Simulation summary

DFT-r2SCAN gives Heusler MnRh2Sn in #225 a density ρ of 10.31 g cm⁻³ and a cohesive energy per atom of 4.94 eV per atom.
DFT-r2SCAN predicts that Si3As2P in Amm2 has a formation enthalpy of -0.13 eV per atom.
DFT-r2SCAN gives Ni5ZnGaGe (nickel zinc gallium germanide) in #25 a shear modulus μ of 50 GPa and a Young's modulus E of 138 GPa.
an optimally tuned hybrid with spin-orbit coupling gives BiClO2Sr in #63 a calculated band gap of 4.90 eV. Experiment gives it a band gap of 3.5 eV (powder).
r²SCAN+U predicts that ClFeO2Sr in #63 has a magnetic moment of 0.00 μ_B/atom.
DFT-r2SCAN gives CaPdAs in P63/mmc a formation enthalpy of -1.05 eV per atom.
DFT-HSE06 gives K4ZrO4 (potassium zirconium oxide) in #215 a calculated Eg^dir of 4.35 eV, a density ρ of 2.86 g cm⁻³ and a decomposition energy ΔEd (compound minus competing phases) of 312 meV/atom.
DFT-r2SCAN predicts that SrFe2Se4 (strontium iron selenide) in #87 has a calculated band gap of 1.14 eV.
r²SCAN+rVV10 predicts that FeTa2S6 (iron tantalum sulfide) in #8 has a volume per atom of 18.4 Å³/atom.
DFT-r2SCAN predicts that BaNi2F6 (barium nickel fluoride) in #225 has a volume per atom of 14.1 Å³/atom.
r²SCAN+U predicts that Sr2NiRuO6 in I4/m has a density ρ of 5.96 g cm⁻³ and a DOS at the Fermi level of 0.483 per eV per atom.
DFT-PBE gives K2Ag2SnSe4 (potassium silver tin selenide) in #13 a formation enthalpy of -0.64 eV per atom.
DFT-r2SCAN gives K3PrO3 (potassium praseodymium oxide) in #12 a formation enthalpy of -1.98 eV per atom.
DFT-r2SCAN gives the Gd-Ni compound GdNi5 in #191 a largest atomic magnetic moment of 7.09 μB, a saturation magnetic polarisation Js of 0.76 T, a magnitude of the spin polarization at the Fermi level of 56 % and an E(lowest non-FM order) − E(FM) of -18 meV per magnetic atom. Measurements on it find a saturation moment per atom of 1.13 μB.
DFT-r2SCAN gives BaAg2TiSe4 (barium silver titanium selenide) in #23 a volume per atom of 27.2 Å³/atom.
r²SCAN+rVV10 predicts that NaYCl4 (sodium yttrium chloride) in #10 has a formation enthalpy of -2.50 eV per atom.
r²SCANh predicts that YMoO4 (yttrium molybdenum oxide) in #88 has a largest atomic magnetic moment of 0.45 μB, a saturation magnetic polarisation Js of 0.00 T and an E(lowest non-FM order) − E(FM) of -4 meV per magnetic atom.
DFT-r2SCAN predicts that Sr2PbCu2O5 (strontium lead copper oxide) in #8 has a calculated Eg^dir of 0.68 eV.
DFT-r2SCAN gives strontium zirconate in #148 a calculated band gap of 5.37 eV.
DFT-PBE gives Cs2BaEuI6 (cesium barium europium iodide) in #146 a magnetic moment of 0.70 μ_B/atom.
PBEsol, harmonic predicts that In2TiCl6 (indium titanium chloride) in #225 has a lowest zone-centre optic phonon wavenumber calculated with PBEsol (negative when imaginary) of -40 cm-1, a PBEsol maximum zone-center phonon frequency without the nonanalytic term of 332 cm-1, a minimum phonon wavenumber over wave vectors that double the unit cell (DFT-PBEsol, negative when imaginary) of -40 cm-1, a largest imaginary phonon frequency from PBEsol (shown as negative, 0 if none) of -40 cm-1 and an upper edge of the PBEsol phonon spectrum of 373 cm-1.
DFT-r2SCAN gives RbCr2RuO8 (rubidium chromium ruthenium oxide) in #12 a calculated Eg^dir of 0.41 eV.
DFT-r2SCAN predicts that LaGdN2 (lanthanum gadolinium nitride) in #166 has a formation enthalpy of -1.62 eV per atom.
r²SCAN+U+rVV10 gives Ca2Cr2O5 (calcium chromium oxide) in #46 a volume per atom of 12.1 Å³/atom.